First-principles data

DFT-PBEsol predicts that the Mo-Cu compound MoCu (space group No. 166) has an elastic tensor component C$_{44}$ of 72.83 GPa.
DFT-PBE predicts that ordered Sc$_{0.75}$In$_{0.25}$N (space group No. 12) (at 1.5 GPa) has a calculated band-gap energy of 1.0 eV.
PET-OMAD-S (machine-learned potential) gives yttrium scandium nitride (YSc$_5$N$_6$) (space group No. 164) (+1.2% biaxial strain in the (0001) plane) an elastic strain energy of 4.732 meV atom⁻¹ and a mean in-plane stress σ$_∥$ (positive = tensile) of 5.301 GPa.
MACE-MPA-0 (machine-learned potential) gives a two-dimensional crystal of tantalum selenide (TaSe$_2$) (-0.75% uniaxial strain along a shortest lattice vector) a wavenumber of the lowest-lying optical phonon at the Brillouin zone centre (negative if imaginary) of 129.7 cm⁻¹.
PBE+D3(BJ) predicts that gallium sulfide (GaS) (space group No. 186) (on the lattice of GaSe) (remark: without LO-TO splitting) has a highest phonon wavenumber at q = 0 (without LO–TO splitting) of 323 cm⁻¹. In the lab, unstrained GaS (β, P63/mmc) shows a highest zone-centre phonon of 360.6 cm⁻¹ (single crystal, 298 K, A1g, highest Raman-active mode, Raman scattering).
HSE06@PBE gives yttrium aluminum oxide (YAlO$_3$) (space group No. 148) (+0.5% biaxial strain in the (0001) plane) a calculated direct gap E$_g$,dir of 6.733 eV.
DFT-PBEsol gives AlB$_5$N$_6$ (space group No. 146) (at 6 GPa) an electron effective mass of 0.45 m0.
DFT-PBEsol gives ordered LaScSn$_{0.5}$Si$_{0.5}$ (space group No. 107) a crystal density of 5.413 g cm⁻³, an average nearest-neighbor distance ⟨d$_{NN}$⟩ of 3.012 Å, a lattice parameter a of 4.399 Å, a lattice parameter c of 16.31 Å and a mean bond length between the Sn site and its 9 nearest neighbours of 3.178 Å.
DFT (LDA) predicts that Sn$_2$CGe (space group No. 160) (+2% uniaxial strain along [1-100]) has an average DOS within approximately ±0.2 eV of the Fermi level of 0.165 states/eV per atom, a mean Fermi velocity ⟨v$_F$⟩ of 4.228 10⁵ m/s, an elastic strain energy of 2.342 meV atom⁻¹ and a uniaxial stress (+ tensile, − compressive) of 1.752 GPa.
DFT-r2SCAN gives cadmium tin magnesium oxide (Cd$_2$SnMgO$_4$) (space group No. 99) a volume of 14 Å³ per atom.
DFT-PBEsol gives manganese zinc selenide (MnZnSe$_2$) (space group No. 156) (-2.4% biaxial strain in the (11-20) plane, other dimensions held) an average nearest-neighbor distance ⟨d$_{NN}$⟩ of 2.420 Å, a shortest Se–X distance (X in the first shell) of 2.403 Å and a first-shell Se bond distance (max.) of 2.464 Å.
rev-vdW-DF2 predicts that Sn4PtS2Se8 (space group P3m1) has a formation enthalpy of -0.4 eV atom⁻¹.
DFT-PBEsol gives hafnium cobalt germanide (HfCo$_6$Ge$_6$) (space group No. 191) (-2% uniaxial strain along [11-20]) a calculated band-gap energy of 0.0 eV.
DFT-PBEsol predicts that the Co-Pd compound Co$_6$Pd (space group No. 12) (+2.4% biaxial strain in the (001) plane) has a first-shell Pd bond distance (max.) of 2.571 Å and a strain along the (001) plane normal of -2.455 %.
MACE-MPA-0 (machine-learned potential) predicts that the Ir-Rh-Co compound IrRhCo$_2$ (space group No. 166) has a wavenumber of the lowest-lying optical phonon at the Brillouin zone centre (negative if imaginary) of 77.49 cm⁻¹.
rev-vdW-DF2 gives Cd2Si2P3I3 (space group Cm) (at 4 GPa) a calculated band-gap energy of 0.0 eV.
DFT-PBE gives TiO2 (space group Fm-3m) (on the lattice of ZrO2) (remark: without LO-TO splitting) a highest phonon wavenumber at q = 0 (without LO–TO splitting) of 428 cm⁻¹. Measurements on unstrained TiO2 (P42/mnm) find a highest zone-centre phonon of 828 cm⁻¹ (300 K, polarised Raman).
DFT-HSE06 gives lead zirconium titanium oxide (Pb$_3$ZrTi$_2$O$_9$) (space group No. 6) (-1.5% uniaxial strain along [010], other dimensions held) a calculated band-gap energy of 3.3 eV.
DFT-PBEsol predicts that Ba3ZrTi2O9 (space group P4mm) (+2.4% uniaxial strain along [100]) has a lattice parameter c of 12.04 Å, a crystal density of 6.120 g cm⁻³, an average nearest-neighbor distance ⟨d$_{NN}$⟩ of 2.150 Å, a shortest Ti–X distance (X in the first shell) of 1.884 Å, a first-shell Ti bond distance (max.) of 2.076 Å and an average transverse strain of -0.628 %.
DFT (LDA) predicts that In3Sn2 (space group Fmmm) (+2.4% biaxial strain in the (001) plane, other dimensions held) has an average DOS within approximately ±0.2 eV of the Fermi level of 0.515 states/eV per atom and a mean in-plane stress σ$_∥$ (positive = tensile) of 2.227 GPa.
revPBE+D3(BJ) predicts that 4H-ZnS (-4.5% biaxial strain in the (0001) plane) has a calculated band-gap energy of 2.3 eV. In experiments on unstrained ZnS (4H, P63mc), the band gap is 3.85 eV.
PBE+D3(BJ) gives Sc$_2$HgS$_2$Te$_2$ (space group No. 160) (remark: doubtful: the gap is so narrow that the bands may be inverted) a harmonic mean of the directional hole effective masses of 0.289 m0.
MACE-MPA-0 (machine-learned potential) predicts that B$_6$N$_5$P (space group No. 8) (+1.2% biaxial strain in the (001) plane) has a volume of 7 Å³ per atom.
BLYP gives VNbCN (space group No. 160) (remark: doubtful: it includes the strain energy of another functional's geometry) a formation enthalpy of -0.8 eV atom⁻¹.
DFT-PBE gives the Nd-Ni-Pb compound Nd$_2$Ni$_5$Pb (space group No. 63) a formation enthalpy of -0.2 eV atom⁻¹.
DFT-PBEsol predicts that NiAs-type AlP (space group No. 194) (+0.5% biaxial strain in the (0001) plane) has an average DOS within approximately ±0.2 eV of the Fermi level of 0.159 states/eV per atom, a mean Fermi velocity ⟨v$_F$⟩ of 6.063 10⁵ m/s, an elastic strain energy of 0.638 meV atom⁻¹ and a mean in-plane stress σ$_∥$ (positive = tensile) of 1.086 GPa.
HSE06+D3(BJ) predicts that CdPbSeTe (space group No. 156) has a calculated direct gap E$_g$,dir of 2.142 eV.
r²SCAN+D3(BJ) gives P4S5 (space group P21/m) (-0.75% uniaxial strain along [001]) a lattice parameter a of 6.349 Å, a lattice parameter b of 10.88 Å, a lattice parameter c of 6.548 Å, a crystal density of 2.313 g cm⁻³, an average nearest-neighbor distance ⟨d$_{NN}$⟩ of 2.107 Å and a shortest S–X distance (X in the first shell) of 2.101 Å. As measured, unstrained P4S5 (β, P21/m) has a density of 2.26 g/cm³ (single crystal, X-ray density, X-ray diffraction).
PET-OMat-S (machine-learned potential) predicts that AgIn (space group P4/mmm) (started as Cmmm) has a volume of 21 Å³ per atom.
DFT-PBE gives a two-dimensional crystal of molybdenum telluride (MoTe$_2$) a formation enthalpy of -0.3 eV atom⁻¹.
PET-OMat-S (machine-learned potential) predicts that Fe2Ni (space group P-3m1) has a volume of 11 Å³ per atom.
PBE0 predicts that copper silver chloride (CuAgCl$_2$) (space group No. 115) (at 3 GPa) has a calculated direct gap E$_g$,dir of 2.754 eV.